First-principles data

At the DFT (PBEsol) level, DyCuGe (P63mc) shows a V/N of 18.1 Å³ per atom.
According to DFT-LDA, B2 YIr (Pm3̄m) has a V/N of 18.9 Å³ per atom. As measured, it has a volume of 19.65 Å³/atom (diffraction).